Simulation summary

DFT (r2SCAN) gives CoRe₃Er₂ (space group P6₃/mmc, no. 194) a D_calc of 15.04 g cm⁻³, an energy relative to competing phases of 36 meV/atom and a Fermi-level density of states of 0.69 per eV per atom.
DFT (r2SCAN) predicts that a (100)-oriented surface of indium monophosphide (InP) has a surface energy of 0.96 J/m2. Experiment gives InP (F-43m) a surface energy of 0.86 J/m² (single crystal, (110) face, indentation bend fracture).
DFT (r2SCAN) predicts that rock-salt TiN (space group Fm-3m) has a D_calc of 5.42 g cm⁻³, an energy relative to competing phases of -66 meV/atom, an E_coh per atom of 6.67 eV atom⁻¹ and a Fermi-level density of states of 0.41 per eV per atom. In the lab, TiN (Fm-3m) shows a density of 5.39 g/cm³ (B1, 298 K, composition about TiN0.97) and a cohesive energy of 6.6 eV per atom (NaCl type).
r²SCAN+rVV10 gives Cd₂Ge₂AsP₃ (space group C2, no. 5) an average volume per atom of 22.9 Å³/atom.
hybrid DFT (HSE06) predicts that magnesium dioxide (MgO₂) (space group Pa3̄, no. 205) has a computed Eg^dir of 6.48 eV. Experiment gives MgO2 (Pa-3) an optical gap of 4.41 eV (nanostructure, UV-Vis absorption).
r²SCAN+rVV10 gives a (100)-oriented surface of Ta₂AgF₁₂ (space group P1̄, no. 2) a surface energy of 0.22 J/m2.
the RPA on formation and cohesion (on r²SCAN's orbitals) gives CuRh₂Y₃ (space group P3̄m1, no. 164) a RPA atomization energy per atom of 5.25 eV atom⁻¹ and a formation energy from exact exchange plus RPA correlation (EXX+RPA) of -0.69 eV atom⁻¹.
DFT (r2SCAN) predicts that a (32̄1̄2)-oriented surface of Sr₆BiAlB₆O₁₈ (space group R3̄, no. 148) has a valence band maximum below the vacuum level of 5.27 eV.
r²SCAN+rVV10 gives a (111̄)-oriented surface of Sn₂Cd₂As₃P (space group C2, no. 5) a surface energy of 0.71 J/m2.
hybrid DFT (HSE06) gives CdP4 (space group P21/c) a computed Eg^dir of 1.21 eV and a computed band gap with SOC of 1.02 eV. In experiments on CdP4 (P21/c), the band gap is 0.91 eV and the band gap is 1.0 eV (monoclinic).
DFT (r2SCAN) predicts that a (011̄5)-oriented surface of TiCr₃Mg₂S₈ (space group R3̄m, no. 166) has a surface energy of 0.81 J/m2.
r²SCAN+U predicts that pyrochlore V₂Lu₂O₇ has a computed Eg^dir of 0.87 eV.
derived from the RPA on the spins' coupling (on r²SCAN+U's orbitals) gives CuCaF₄ (space group I4/mcm, no. 140) (remark: too small to rank the orders) an EFM − E_AFM for the lowest antiparallel configuration (RPA) of -1 meV per magnetic atom.
DFT (PBEsol) gives Fe5Ni2 (space group C2/m) a K0 of 204 GPa.
r²SCAN+rVV10 gives SnCdSbP (space group Cc, no. 9) a D_calc of 5.42 g cm⁻³, an energy relative to competing phases of 20 meV/atom and an E_coh per atom of 2.87 eV atom⁻¹.
DFT (r2SCAN) gives NaKSe₃ (space group Cmc2₁, no. 36) a formation energy from the elements of -0.86 eV atom⁻¹.
DFT (r2SCAN) gives NaCl-type dysprosium monophosphide a shear modulus of elasticity of 66.5 GPa and a modulus of elasticity in tension of 161 GPa.
DFT (r2SCAN) predicts that Y₃N₂ (space group R3̄m, no. 166) has a shear modulus of elasticity of 49 GPa and a modulus of elasticity in tension of 126 GPa.
DFT (r2SCAN) gives a (101)-oriented surface of Ni₅Fe (space group C2/m, no. 12) a vacuum work function of 4.93 eV.
PBEsol+DMFT at 600 K with a fixed double counting predicts that W₇Hf (space group Im3̄m, no. 229) has a proportion of states on the magnetic ions at the poorer edge of the DMFT band gap, defined as 0 if the gap is absent or set by a broad band of 0.00 %.
derived from diffusion Monte Carlo on cohesion (with LDA's fixed nodes) and from the RPA on formation and cohesion (on r²SCAN's orbitals) predicts that Ca3SbN (space group Pm-3m) has an amount by which the random phase approximation underestimates the cohesive energy of 0.16 eV atom⁻¹.
derived from the RPA on the volume (on r²SCAN's orbitals) predicts that Mg2Al2SiO5(OH)4 (space group P21) has a RPA mass density of 2.694 g cm⁻³. In the lab, Mg2Al2SiO5(OH)4 (amesite) shows a density of 2.77 g/cm³.
DFT (r2SCAN) predicts that Y₄SiS₃ (space group I4/mmm, no. 139) has a net magnetic moment μ of 0.00 μ_B/atom.
r²SCAN+U gives a (001)-oriented surface of inverse spinel diiron nickel tetraoxide (space group Imma, no. 74) (remark: may be polar) a surface energy of 1.55 J/m2.
GW (G₀W₀@HSE06) gives Cu₂RbI₃ (space group Cmcm, no. 63) a computed band gap of 3.95 eV.
hybrid DFT (HSE06) predicts that lithium oxide chloride (Li₃OCl) (space group P6₃/mmc, no. 194) has a computed Eg^dir of 3.20 eV.
r²SCAN+rVV10 gives a (103)-oriented surface of NdPbO (space group P4/nmm, no. 129) a surface energy of 1.05 J/m2.
DFT (r2SCAN) predicts that a (111)-oriented surface of VMgO₃ (space group Cmcm, no. 63) has a valence band maximum below the vacuum level of 4.43 eV.
PBEsol+DMFT at 600 K, paramagnetic predicts that VLuO₃ perovskite has a largest equal-time local moment ⟨m_z²⟩^(1/2) from dynamical mean-field theory (DMFT) of 2.14 μB, a largest PM-state long-lived site magnetic moment along one axis calculated with DMFT of 1.92 μB and a computed energy gap of the paramagnetic state from dynamical mean-field theory of 0.95 eV.
hybrid DFT (HSE06) gives CuBe2GaS4 (space group I-42m) a computed Eg^dir of 3.57 eV.
AFQMC on cohesion (with the RPA's size correction) gives CaZrN2 (space group R-3m) a cohesive energy from auxiliary-field quantum Monte Carlo of 6.176 eV atom⁻¹ and a relative correlation contribution to the cohesive energy of 41 %.
hybrid DFT (HSE06) predicts that Ta₇LuO₁₉ (space group P6̄c2, no. 188) has a computed band gap of 4.85 eV.